First-principles data

orthorhombic CuRb2Cl4 (space group Cmce) by PBEsol → lattice parameter a 15.523 Å, lattice parameter b 7.024 Å, unit-cell parameter c 7.025 Å; vs measured: a = 15.54 Å (295 K, neutron powder diffraction, on the paper's own axes)
brownmillerite Fe2Ca2O5 by HSE06+D3 → lattice parameter a 5.393 Å, lattice parameter b 14.564 Å, unit-cell parameter c 5.550 Å; vs measured: a = 5.425, b = 14.784, c = 5.593 Å (300 K, diffraction, on the paper's own axes)
trigonal PtSe2 (space group P-3m1) by r2SCAN0 (remark: it relaxed far from the starting structure) → lattice parameter a 3.677 Å, unit-cell parameter c 6.034 Å; vs measured: a = 3.724, c = 5.062 Å (trigonal, C6)
tetragonal In3Ru (space group P42/mnm) by PBE+D3 → lattice parameter a 7.025 Å, unit-cell parameter c 7.254 Å; vs measured: a = 7.003, c = 7.247 Å (diffraction)
beta-AlK3F6 (space group I4/m) by revPBE → lattice parameter a 13.872 Å, unit-cell parameter c 8.905 Å
cubic K2Te (space group Fm-3m) by optB88-vdW → lattice parameter a 8.117 Å; vs measured: a = 8.152 Å (antifluorite)
hexagonal Laves phase Os2Y by rev-vdW-DF2 → lattice parameter a 5.292 Å, unit-cell parameter c 8.838 Å; vs measured: a = 5.307, c = 8.79 Å (hexagonal Laves C14, MgZn2-type, 300 K, powder XRD)
trigonal FeBr2 (space group P-3m1) by r²SCAN → lattice parameter a 3.760 Å, unit-cell parameter c 6.500 Å; vs measured: a = 3.74 Å (CdI2 type)
tetragonal V5Ge3 (space group I4/mcm) by PBEsol → lattice parameter a 9.470 Å, unit-cell parameter c 4.781 Å; vs measured: a = 9.55, c = 4.83 Å (W5Si3 type)
YAu2 (space group I4/mmm) by r2SCAN+D3 → lattice parameter a 3.699 Å, unit-cell parameter c 8.981 Å; vs measured: a = 3.691, c = 8.959 Å (MoSi2 type)
CsCuS6 (space group P-1) by HSE06 → lattice parameter a 7.538 Å, lattice parameter b 11.224 Å, unit-cell parameter c 11.346 Å, α 75.32 degrees, ∠(a, c) 84.04 degrees, unit-cell parameter γ 77.87 degrees
tongbaite (Cr3C2) by optB86b-vdW → lattice parameter a 5.454 Å, lattice parameter b 2.780 Å, unit-cell parameter c 11.405 Å; vs measured: a = 5.54, b = 2.833, c = 11.494 Å (diffraction, on the paper's own axes)
SbSeI (space group Pnma) by vdW-DF-cx → lattice parameter a 8.621 Å, lattice parameter b 4.108 Å, unit-cell parameter c 10.426 Å; vs measured: a = 8.698, b = 4.127, c = 10.412 Å (structure determination, on the paper's own axes)
hexagonal P4O10 (space group R3c) by r2SCAN+D4 → lattice parameter a 9.991 Å, unit-cell parameter c 13.420 Å; vs measured: a = 10.31, c = 13.3 Å (metastable rhombohedral, hexagonal axes)
PbFCl-type SrClF by vdW-DF-cx → lattice parameter a 4.099 Å, unit-cell parameter c 6.938 Å; vs measured: a = 4.126 Å (PbFCl type)
orthorhombic Ru3Ba4O10 (space group Cmce) by vdW-DF2 → lattice parameter a 5.943 Å, lattice parameter b 13.584 Å, unit-cell parameter c 13.496 Å; vs measured: a = 5.759, b = 13.228, c = 13.034 Å (single crystal, 20 K, synchrotron single-crystal X-ray diffraction, on the paper's own axes)
hexagonal In3Lu5 (space group P63/mcm) by r²SCAN → lattice parameter a 8.821 Å, unit-cell parameter c 6.372 Å
LaPO4 (space group P21/c) by B3LYP → lattice parameter a 6.574 Å, lattice parameter b 7.162 Å, unit-cell parameter c 8.344 Å, ∠(a, c) 125.98 degrees; vs measured: a = 6.839, b = 7.075, c = 6.508 Å (monazite, P21/n setting, powder XRD, on the paper's own axes)
orthorhombic HgCl2 (space group Pnma) by HSE06+D3 → lattice parameter a 12.654 Å, lattice parameter b 5.914 Å, unit-cell parameter c 4.339 Å; vs measured: a = 12.735, b = 5.963, c = 4.325 Å (diffraction, on the paper's own axes)
orthorhombic W2Na2O7 (space group Cmce) by HSEsol → lattice parameter a 7.175 Å, lattice parameter b 11.839 Å, unit-cell parameter c 14.711 Å; vs measured: a = 7.216, b = 11.899, c = 14.716 Å (diffraction, on the paper's own axes)
triclinic WOF4 (space group P-1) by rVV10 → lattice parameter a 5.007 Å, lattice parameter b 8.613 Å, unit-cell parameter c 8.639 Å, α 112.69 degrees, ∠(a, c) 94.16 degrees, unit-cell parameter γ 94.30 degrees
Cu2MnAl Heusler alloy (space group Fm-3m) by revPBE → lattice parameter a 5.981 Å; vs measured: a = 5.9 Å
alpha-MoO3 (space group Pnma) by RPBE (remark: it relaxed far from the starting structure) → lattice parameter a 18.209 Å, lattice parameter b 3.659 Å, unit-cell parameter c 4.037 Å; vs measured: a = 3.958, b = 13.864, c = 3.698 Å (orthorhombic layered alpha, powder XRD, on the paper's own axes)
tetragonal MoNa3O4Cl (space group P4/nmm) by HSEsol → lattice parameter a 7.428 Å, unit-cell parameter c 5.288 Å; vs measured: a = 7.494, c = 5.341 Å (296 K, diffraction)